Simulation summary

According to r2SCAN+rVV10, LiIr2Zn2 in R-3m has a density of 12.77 g cm⁻³, an energy above the convex hull of competing phases of 189 meV per atom, a cohesion energy of 4.13 eV per atom and a Fermi-level density of states of 0.60 per eV per atom.

At the PBEsol level, cubic K2TlAsS3 in P213 shows a pressure derivative of the average refractive index (dn/dP) of 106.01 10⁻³ per GPa, a maximum stress-optic coefficient of 62.04 per TPa, a max. AOFM for longitudinal acoustic waves of 277.99 10⁻¹⁵ s³/kg and a largest Brillouin scattering figure of merit n⁷p²/ρv of 2410.3 10⁻⁹ m² s/kg.

At the r2SCAN+rVV10 level, KSn2Br5 in I4/mcm shows a magnetic moment of 0.00 μ_B/atom.

According to r2SCAN, orthorhombic intermetallic ReRhPt in Imm2 has a density of 18.67 g cm⁻³, an energy above the convex hull of competing phases of 1 meV per atom, a cohesion energy of 6.33 eV per atom and a Fermi-level density of states of 0.61 per eV per atom.

At the r2SCAN, for the best-conducting or the mean polarisation level, YMgPt2 in Fm-3m (remark: above a zero of ε1 at 3.00 eV that is too damped to count) shows an Epl of the lowest plasmon mode (best-conducting or average polarization) of 11.80 eV.

At the PBEsol level, cubic Ba2HfTiO6 (barium hafnium titanium oxide) in Fm-3m shows an optical permittivity ε_opt of 5.57, a lowest Γ-point optical vibrational wavenumber of 117 cm-1, a wavenumber of the highest vibrational mode at the Brillouin zone center with TO–LO splitting of 784 cm-1 and an average frequency of the IR-active modes of 145 cm-1.

According to r2SCAN+rVV10 with independent particles and HSE06's gap, rhombohedral RbSnBr3 (rubidium tin bromide) in R3c has a high-frequency dielectric constant ε∞ in the independent-particle approximation of 4.34, a variation of the optical absorption onset with polarisation of 0.05 eV and an optical absorption coefficient α at 589 nm of 0.00 per μm.

At the HSE06 level, trigonal BaZnO2 (barium zincate) in P3121 shows a magnetic moment of 0.00 μ_B/atom.

At the Boltzmann equation in r2SCAN level, rock-salt yttrium nitride (temperature: 300) shows an avg. lattice thermal conductivity (LTC) at 300 K with the r2SCAN meta-GGA of 21.2 W/(m K).

At the r2SCAN level, triclinic NaVWO6 (sodium vanadium tungsten oxide) in P-1 shows a volume of 12.9 Å^3/atom.

At the HSE06 level, tetragonal NdZnAsO in P4/nmm (remark: 4f levels left out) shows a computed smallest direct gap of 1.50 eV. In experiments on it, the band gap is 1.9 eV (optical).

At the r2SCAN level, hexagonal intermetallic YCo5 in P6/mmm shows an rms group velocity of electrons at the Fermi energy of 2.44 10⁵ m/s and a difference in squared plasma frequency (majority spin minus minority spin) of 9.8 eV².